DFT results

Compound & Symmetry & System & Functional & Remark & Result & lab value \\
\hline
rhombohedral AgBiSe2 & R-3m & at 1.5 GPa & hybrid DFT (HSE06) & - & a 4.139 angstrom; lattice parameter c 19.63 angstrom; D_calc 8.124 g/cc; avg. NN distance rNN 2.879 angstrom; min. Ag–1NN distance 2.862 angstrom; largest Ag–ligand distance in the first coordination shell 2.862 angstrom & AgBiSe2 (P-3m1) at ambient pressure: density = 7.95 g/cm³ (300 K, X-ray density); AgBiSe2 (R-3m) at ambient pressure: a = 4.165, c = 19.793 Å (diffraction) \\
FePbTeO6 & P312 & - & DFT (r2SCAN) & - & D_calc 6.690 g/cc; avg. NN distance rNN 1.966 angstrom; a 5.079 angstrom; lattice parameter c 5.406 angstrom; ⟨d⟩ from the Fe site to its 6 NNs 1.888 angstrom & - \\
V3S5Se & P3m1 & - & DFT-LDA & - & net magnetic moment μ 0.15 Bohr magnetons per atom & - \\
TaPt2Al5 & I4/mmm & - & SCAN+rVV10 & - & N(E) within ~0.2 eV of EF 0.283 states/eV per atom & - \\
AgGa2S3Cl & Cm & - & DFT (PBEsol) & without LO-TO splitting & ω_max(Γ) 378 1/cm & - \\
Ti2PdNi3Al2 & P3m1 & +1% uniaxial strain along [1-100] & PBEsol+DMFT & - & calculated E_gap 0.00 eV & - \\
Cr3NbHf2N6 & P3m1 & - & PET-OMat-S (machine-learned potential) & - & bulk elastic modulus 211 GPa & - \\
CrP2Se6 & R3 & - & DFT (r2SCAN) & - & N(E) within ~0.2 eV of EF 0.476 states/eV per atom; DOS spin polarization near EF 88.55 %; maximum spin magnetic moment on a single atom 2.944 μ_B & - \\
NiSi2 & Fm-3m & -0.75% biaxial strain in the (001) plane & SevenNet-l3i5 (machine-learned potential) & - & strain energy Es 0.275 meV/atom; avg. in-plane stress (+ = tension) -0.429 GPa & - \\
IrGe & P63/mmc & - & PET-OMAD-S (machine-learned potential) & - & modulus of rigidity (Hill average) 55.67 GPa; Young's modulus E in the Hill approximation 152.7 GPa; energy relative to the Pnma phase 56.62 meV/atom; polycrystalline Poisson's ratio ν (Hill average) 0.372; polycrystalline longitudinal sound velocity 4.449 km/s; polycrystalline transverse sound velocity 2.010 km/s & - \\
UGe2 & Cmmm & ε_biax = +4.5% in the (100) plane & hybrid DFT (HSE06) & - & net magnetic moment μ 0.64 Bohr magnetons per atom & unstrained UGe2 (Cmmm): saturation moment per atom = 0.467 μB \\
CaPb2Hf3O9 & Cmmm & - & hybrid DFT (HSE06) & - & volume per atom 13.8 Å^3/atom & - \\
Ti3SiO & Cmcm & - & DFT (PBEsol) & - & volume per atom 12.7 Å^3/atom & - \\
high-temperature hexagonal BaAl2O4 & - & - & DFT-LDA & - & calculated E_gap 3.84 eV & BaAl2O4 (P63): optical gap = 6.5 eV (roughly, at 10 K, by ultraviolet excitation spectroscopy, on a powder) \\
CdZn7Te8 & P3m1 & - & MACE-MPA-0 (machine-learned potential) & - & elastic stiffness constant C44 16.38 GPa; polycrystalline Poisson's ratio ν (Hill average) 0.311; polycrystalline longitudinal sound velocity 3.630 km/s; polycrystalline transverse sound velocity 1.901 km/s; Debye characteristic temperature from elastic data 202.2 K & - \\
Ba2Pb4TiO8 & I4/mmm & - & hybrid DFT (HSE06) & - & absorption edge at α = 10 μm⁻¹ 2.751 eV; R(589 nm) 22.79 %; refractive index at a wavelength of 589 nm 2.819; optical constant k at λ = 589 nm 0.144; refractive index at a wavelength of 193 nm 1.890; optical constant k at λ = 193 nm 1.350 & - \\
Mg2SbAs3 & Cmc2_1 & - & hybrid DFT (HSE06) & - & a 12.87 angstrom; b 7.382 angstrom; lattice parameter c 6.953 angstrom; D_calc 3.974 g/cc; avg. NN distance rNN 2.576 angstrom; min. Sb–1NN distance 2.541 angstrom & - \\
HfSn2S6 & - & two-dimensional crystal, in-plane strain: +1.2%, biaxial & DFT (r2SCAN) & - & CBM effective mass 0.70 m_e & - \\
Rb2Sc2As2S & I4/mmm & - & OFR2 & - & N(E) within ~0.2 eV of EF 0.272 states/eV per atom & - \\
FePd8Cu2 & C2/m & ε_biax = -2% in the (001) plane & PBEsol+DMFT & - & largest long-lived d-shell local moment in the paramagnetic state 3.016 μ_B; maximum instantaneous local moment of a d shell 3.119 μ_B & - \\
Cu5Co2Ni5 & C2/m & - & hybrid DFT (HSE06) & - & net magnetic moment μ 0.65 Bohr magnetons per atom & - \\
PtNi2In & I-4m2 & - & WC & - & N(E) within ~0.2 eV of EF 1.300 states/eV per atom; ⟨vF⟩ 2.291 10⁵ m/s & - \\
Fe4Ga3Ge & P4/mmm & - & TM & - & N(E) within ~0.2 eV of EF 0.911 states/eV per atom; DOS spin polarization near EF -57.00 %; maximum spin magnetic moment on a single atom 0.762 μ_B & - \\
Nb2TaMoSe8 & Pmm2 & - & DFT-LDA & - & N(E) within ~0.4 eV of EF 0.639 states/eV per atom & - \\
Fe2IrZn & Cmmm & parallel (FM) spin order & DFT (PBEsol) & - & N(E) within ~0.4 eV of EF 0.891 states/eV per atom; DOS spin polarization near EF -24.44 %; maximum spin magnetic moment on a single atom 2.356 μ_B & - \\
VNi2Te6 & C2/m & - & HSE12s & - & net magnetic moment μ 0.22 Bohr magnetons per atom & - \\
RuNiSi & P4/nmm & - & DFT (PBEsol) & - & lowest Γ-point phonon frequency excluding acoustic modes (imaginary reported as negative) 126.4 1/cm & - \\
ilmenite-type ZnSiO3 & - & - & hybrid DFT (HSE06) & - & CBM effective mass 0.36 m_e & - \\
Cd2SeTe & P3m1 & - & HISS & - & bulk elastic modulus 48 GPa & - \\
C6H4BrNO & P21 & - & HSE06+D3 & - & calculated E_gap 2.55 eV & - \\
MgHg3S2Se2 & R3m & - & MACE-MPA-0 (machine-learned potential) & without LO-TO splitting & ω_max(Γ) 320 1/cm & - \\
Ta3WTi2C6 & P-3m1 & +0.5% uniaxial deformation along [11-20] & MACE-MPA-0 (machine-learned potential) & - & volume per atom 10.8 Å^3/atom & - \\